{"formula": "tetragonal KBiGe2O6", "sg": "#121", "case": "constrained to the KBiHf2O6 lattice", "xc": "PBEsol", "hole mass (harmonic mean over directions) [m_e]": 1.509}
{"formula": "hexagonal IrPtGa6", "sg": "#187", "case": "P = 4 GPa", "xc": "PBEsol", "volume [Å³/atom]": 15.7}
{"formula": "Ta2PSbS2", "sg": "Cm", "case": "+2.25% shear strain between [010] and [100]", "xc": "PBE", "density of states within about 0.2 eV of the Fermi level [states/eV per atom]": 0.333, "energy relative to the unstrained cell [meV/atom]": 1.536, "shear stress [GPa]": 1.159}
{"formula": "Au2Se3", "sg": "Fdd2", "xc": "SevenNet-l3i5 (machine-learned potential)", "shear modulus (Hill average) [GPa]": 9.07, "Young's modulus (Hill average) [GPa]": 24.39, "Poisson's ratio (Hill average)": 0.344, "longitudinal speed of sound in a polycrystal [km/s]": 2.124, "transverse speed of sound in a polycrystal [km/s]": 1.035, "elastic Debye temperature [K]": 118.8}
{"formula": "ThCr2Si2-type YIr2Si2", "xc": "PBEsol", "volume [Å³/atom]": 16.2, "observed": "YIr2Si2 (P4/nmm): volume = 16.12 Å³/atom (293 K, diffraction)"}
{"formula": "PtTe2", "case": "sheet", "xc": "MACE-MPA-0 (machine-learned potential)", "remark": "without LO-TO splitting", "highest zone-center phonon frequency [cm-1]": 166}
{"formula": "rhombohedral WS2", "case": "uniaxial strain ε = -1% along [0001]", "xc": "LDA", "volume [Å³/atom]": 17.0, "observed": "unstrained WS2 (R3m): volume = 17.74 Å³/atom (diffraction)"}
{"formula": "CaTiO3", "sg": "R3m", "xc": "SevenNet-l3i5 (machine-learned potential)", "formation energy [eV/atom]": -3.09, "observed": "CaTiO3 (Pnma): formation enthalpy = -1661 kJ/mol, or -3.442 eV/atom (298 K, Kubaschewski's thermochemical tables)"}
{"formula": "tetragonal ordered AlAs0.25Sb0.75", "sg": "#121", "case": "+2.4% biaxial strain in (001), no Poisson relaxation", "xc": "PBE0@PBE", "calculated smallest direct gap [eV]": 2.055}
{"formula": "monoclinic HfTa2Nb3C6", "sg": "#8", "case": "+3% biaxial strain in (100), no Poisson relaxation", "xc": "PBE", "density of states within about 0.4 eV of the Fermi level [states/eV per atom]": 0.339}
{"formula": "rhombohedral ordered In0.5GaAl0.5Se3", "sg": "#146", "xc": "PBE", "remark": "doubtful", "density of states within about 0.2 eV of the Fermi level [states/eV per atom]": 0.018}
{"formula": "lonsdaleite (C)", "case": "biaxial ε_∥ = -2%, (0001) plane", "xc": "LCBOP (force field)", "volume [Å³/atom]": 5.5, "observed": "unstrained C (P63/mmc): volume = 5.56 Å³/atom (diffraction)"}
{"formula": "dhcp Pd", "case": "initial structure: P63/mmc", "xc": "SCAN", "volume [Å³/atom]": 14.9, "observed": "Pd (Fm-3m): volume = 14.75 Å³/atom (diffraction)"}
{"formula": "cubic Fe3Si", "sg": "#221", "xc": "PBEsol", "volume [Å³/atom]": 11.0, "observed": "Fe3Si (Fm-3m): volume = 11.24 Å³/atom (diffraction)"}
{"formula": "rhombohedral CsGeBr3", "sg": "R3m", "xc": "GW (G₀W₀@PBEsol)", "calculated smallest direct gap [eV]": 1.075}
{"formula": "BaSrTi2O6", "sg": "Fm-3m", "case": "+1.2% biaxial strain in the (001) plane", "xc": "PBEsol", "volume [Å³/atom]": 12.4}